{"compound": "orthorhombic MgSiN2", "space_group": "Pna21", "method": "DD-RSH-CAM", "computed largest energy gap near the Fermi level [eV]": 6.529, "computed highest occupied to lowest unoccupied eigenvalue gap [eV]": 6.529, "measured": "band gap 5.6 eV (wurtzite-type superstructure, orthorhombic, powder, X-ray absorption and emission spectroscopy)"}
{"compound": "Ga₄TeSe₃", "space_group": "P2₁/m", "system": "neutral gallium vacancy (V_Ga) (site 1 of 4), periodic cell with 32 atoms", "method": "HSE06+D3(BJ)", "computed largest energy gap near the Fermi level [eV]": 1.345, "computed highest occupied to lowest unoccupied eigenvalue gap [eV]": 0.000}
{"compound": "Na2TlBiI6", "space_group": "R3", "system": "neutral Tl-on-Na antisite (site 2 of 2), 30-atom cell", "method": "DD-r2SCANH", "computed largest energy gap near the Fermi level [eV]": 3.449, "computed highest occupied to lowest unoccupied eigenvalue gap [eV]": 3.449}
{"compound": "titanium nickel arsenide Ti₃Ni₄As₄", "space_group": "I4̄2m", "system": "neutral helium in an interstitial position (Heᵢ), periodic cell with 33 atoms", "method": "HISS", "computed largest energy gap near the Fermi level [eV]": 1.132, "computed highest occupied to lowest unoccupied eigenvalue gap [eV]": 1.132}
{"compound": "scandium vanadium oxide ScVO₄", "space_group": "C2/c", "method": "HSE06", "computed largest energy gap near the Fermi level [eV]": 4.114, "computed highest occupied to lowest unoccupied eigenvalue gap [eV]": 4.114, "measured": "ScVO4 (I41/amd): optical gap 3.49 eV (77 K, lowest band of the luminescence excitation spectrum)"}
{"compound": "α-quartz GeO2", "space_group": "P3121", "system": "Mo substituting for Ge, 1 in 9", "method": "HSEsol", "computed largest energy gap near the Fermi level [eV]": 2.984, "computed highest occupied to lowest unoccupied eigenvalue gap [eV]": 2.057, "total magnetic moment per cell [μB]": 2, "highest spin magnetic moment among all atomic sites [μB]": 1.623, "measured": "undoped GeO2 (hexagonal, quartz type, P3121): band gap 6.6 eV"}
{"compound": "LiCrP₂O₇", "space_group": "P2₁", "system": "nitrogen atom occupying an oxygen lattice site (N_O) (site 1 of 7), 1 in every 28 substituted", "method": "LDA", "computed largest energy gap near the Fermi level [eV]": 0.701, "computed highest occupied to lowest unoccupied eigenvalue gap [eV]": 0.116}
{"compound": "strontium scandium oxide SrSc₂O₄", "space_group": "Cmcm", "system": "lead atom occupying a scandium lattice site (Pb_Sc), 1 in every 12 substituted", "method": "B3LYP", "remark": "doubtful", "computed largest energy gap near the Fermi level [eV]": 1.525}
{"compound": "As₂Se₅", "space_group": "Fdd2", "system": "phosphorus atom occupying an arsenic lattice site (P_As), 1 in every 12 substituted", "method": "HSE06", "remark": "doubtful: the cells may differ in a second way, such as a distortion that only some of them made, so their differences needn't come from the stated change", "computed largest energy gap near the Fermi level [eV]": 2.534, "computed highest occupied to lowest unoccupied eigenvalue gap [eV]": 2.534}
{"compound": "Ge₇Si₅", "space_group": "Pm", "method": "GW (G0W0 from r2SCAN)", "computed largest energy gap near the Fermi level [eV]": 0.991, "computed highest occupied to lowest unoccupied eigenvalue gap [eV]": 0.991}
{"compound": "magnesium cadmium zinc oxide MgCd₃Zn₂O₆", "space_group": "R3", "system": "mercury atom occupying a cadmium lattice site (Hg_Cd), 1 in every 12 substituted", "method": "PBE0", "computed largest energy gap near the Fermi level [eV]": 2.335, "computed highest occupied to lowest unoccupied eigenvalue gap [eV]": 2.335}
{"compound": "Ga3Al3P5Sb", "space_group": "Cm", "method": "HSE06", "computed largest energy gap near the Fermi level [eV]": 1.380, "computed highest occupied to lowest unoccupied eigenvalue gap [eV]": 1.380}
{"compound": "cubic SrTiO₃", "system": "cerium atom occupying a titanium lattice site (Ce_Ti), 1 in every 8 substituted", "method": "HSE06", "computed largest energy gap near the Fermi level [eV]": 3.390, "computed highest occupied to lowest unoccupied eigenvalue gap [eV]": 3.390, "measured": "undoped SrTiO3 (perovskite, Pm-3m): band gap 3.25 eV (indirect)"}
{"compound": "strontium bismuth oxide SrBi₂O₆", "space_group": "P3̄1m", "method": "HSE06", "computed largest energy gap near the Fermi level [eV]": 2.701, "computed highest occupied to lowest unoccupied eigenvalue gap [eV]": 2.701, "measured": "optical gap 2.0 eV (diffuse reflectance)"}
{"compound": "magnesium telluride MgTe", "space_group": "F4̄3m", "method": "B1WC", "computed largest energy gap near the Fermi level [eV]": 3.377, "computed highest occupied to lowest unoccupied eigenvalue gap [eV]": 3.377, "measured": "band gap 3.5 eV (quoted in the Experimental column of Table 1)"}
{"compound": "Ga₁₅SeN₁₆", "space_group": "R3m", "method": "GW (G0W0 from r2SCAN)", "computed largest energy gap near the Fermi level [eV]": 1.337, "computed highest occupied to lowest unoccupied eigenvalue gap [eV]": 1.337}